{"formula": "ordered Si0.5Ge0.5", "sg": "#156", "case": "P = 1 GPa", "xc": "PBEsol", "softest optical mode frequency at q = 0 (negative if unstable) [cm^-1]": 61.49}
{"formula": "CMoSi", "sg": "#107", "case": "(001)-plane biaxial strain: +1.6%", "xc": "PBE", "volume [Å³ per atom]": 12.5}
{"formula": "As2BaCu2", "sg": "#139", "xc": "PBE", "unit-cell edge length a [angstrom]": 4.285, "unit-cell edge length c [angstrom]": 11.53, "crystallographic density Dx [g/cc]": 6.499, "mean nearest-neighbor separation [angstrom]": 2.681, "experiment": "a = 4.446, c = 10.07 Å"}
{"formula": "ordered ZnSe0.4Te0.6", "sg": "#8", "xc": "HSE06@PBE", "theoretical band gap [eV]": 1.71}
{"formula": "V6Ni7Si2", "sg": "Fd-3m", "xc": "PBE", "E_form [eV atom⁻¹]": -0.16}
{"formula": "Al4CoNiPt2", "sg": "#6", "xc": "LDA", "E_form [eV atom⁻¹]": -0.71}
{"formula": "ordered Cd0.8Hg0.2Te", "sg": "#8", "xc": "PBEsol", "E_form [eV atom⁻¹]": -0.33}
{"formula": "O6Si2Ti", "sg": "#5", "case": "+1.5% biaxial strain parallel to (001), zero out-of-plane strain", "xc": "RPBE", "theoretical band gap [eV]": 4.05}
{"formula": "O6RuSr2Zr", "sg": "#123", "xc": "PBEsol", "volume [Å³ per atom]": 13.1}
{"formula": "CGeO4", "sg": "#5", "xc": "LDA", "theoretical band gap [eV]": 3.27}
{"formula": "ordered Al2Se1.5Te1.5", "sg": "#10", "xc": "PBE+D3(BJ)+SOC", "theoretical band gap [eV]": 0.00}
{"formula": "Ba3TaTi2O9", "sg": "P4/mmm", "xc": "PBE", "unit-cell edge length a [angstrom]": 4.054, "unit-cell edge length c [angstrom]": 12.24, "crystallographic density Dx [g/cc]": 6.870, "mean nearest-neighbor separation [angstrom]": 2.166}